DFT results

TPSS predicts that Pb3Zr2TiO9 in Pm has a computed minimum vertical band gap of 2.656 eV.

PBEsol0 predicts that ScGa3O6 in R3 has a computed minimum vertical band gap of 5.915 eV.

rev-vdW-DF2 predicts that NaLaBiI in P4/mmm (remark: doubtful: the gap is so narrow that the bands may be crossed or inverted) has a computed minimum vertical band gap of 0.094 eV.

GW (G0W0 from PBE) gives Pb2SnTiO6 in P4mm a computed minimum vertical band gap of 3.357 eV.

rev-vdW-DF2 gives ordered Sn0.5Si0.5O2 in Cmmm (+2.25% shear deformation between [001] and [010]) a computed minimum vertical band gap of 1.632 eV.

HSE06@PBE gives Bi2CdS4 in I-42d a computed minimum vertical band gap of 1.858 eV.

HSE06@PBE predicts that cubic LaGaO3 (at 6 GPa) has a computed minimum vertical band gap of 5.350 eV. Experimentally, LaGaO3 (Pnma) at ambient pressure has a band gap of 4.4 eV.

HSE06@PBE predicts that Al6PAs3Sb2 in Pmm2 (-1.2% uniaxial strain parallel to [010]) has a computed minimum vertical band gap of 1.377 eV.

RPBE predicts that InGa2AlO6 in Cm (at 3 GPa) has a computed minimum vertical band gap of 1.892 eV.

PBEsol gives rutile SnO2 in P42/mnm (-0.8% biaxial strain in the (001) plane) a computed minimum vertical band gap of 0.948 eV. In the lab, unstrained SnO2 (rutile, P42/mnm) shows a band gap of 3.8 eV (powder, UV-vis-NIR diffuse reflectance).

PBE predicts that CsTlTiF6 in P3m1 (-2% uniaxial strain parallel to [11-20]) has a computed minimum vertical band gap of 4.084 eV.

PBE predicts that ordered Mg0.25Cd0.75Te in P3m1 has a computed minimum vertical band gap of 0.933 eV.

HSE06 predicts that CeOS in F-43m has a computed minimum vertical band gap of 2.402 eV.

HSE06@PBE gives Mg5ZnO6 in C2/m a computed minimum vertical band gap of 5.617 eV.

GW (G0W0 from PBE) predicts that ordered W0.25Mo0.75Te2 in Pmm2 has a computed minimum vertical band gap of 1.074 eV.

HSE06 gives ordered Zr0.5Ti0.5O2 in Pnc2 a computed minimum vertical band gap of 4.815 eV. In experiments on Zr0.5Ti0.5O2 (alloy, Pbcn), the band gap is 3.65 eV (diffuse reflectance at room temperature).